Simulation summary

2H-PbI2 (P-3m1) by r2SCAN+rVV10 => shear modulus 7 GPa, Young's modulus 18 GPa [measured: shear modulus 6.59 GPa (CdI2 type, 298 K, Hill average of single-crystal elastic constants, Brillouin scattering)]
NaAlTiO4 (Pmc2_1, orthorhombic) by r2SCANh => volume 9.6 Å³ per atom
In2GeSe (I-42d, tetragonal) by r2SCAN meta-GGA => volume 29.6 Å³ per atom
AgCuZnGeTe4 (I-4, tetragonal), (102) facet by r2SCAN+rVV10 => surface energy 0.50 J/m²
CsLuCdTe3 (Cmcm, orthorhombic), (130) facet by r2SCAN meta-GGA => surface energy 0.28 J/m²
B2 PdCu (Pm-3m, cubic) by r2SCAN meta-GGA => net moment 0.00 μB per atom
PS2 (P2_1, monoclinic) by a photovoltaic cell's simulation (drift-diffusion, with HSE06's gap and AMSET on r2SCAN's bands) => cell efficiency in sunlight 8.5 %, fill factor in sunlight 79 %, short-circuit current per watt in sunlight 70 mA/W, open-circuit voltage in sunlight 1.53 V
cubic cadmium(II) telluride, NM calculation by r2SCAN+rVV10 => energy of formation -0.52 eV per atom [measured: CdTe (F-43m): formation enthalpy -101 kJ/mol (at 298 K, by metal solution calorimetry)]